Computed values

Crystal	Symmetry	Case	Functional	Valence band maximum below the vacuum level [eV]	measured
cubic SrTiO3	Pm-3m	(110) surface	r²SCAN+rVV10	6.38	SrTiO3 (cubic perovskite, Pm-3m): ionisation energy = 7.5 eV ((001) face, photoelectron spectroscopy)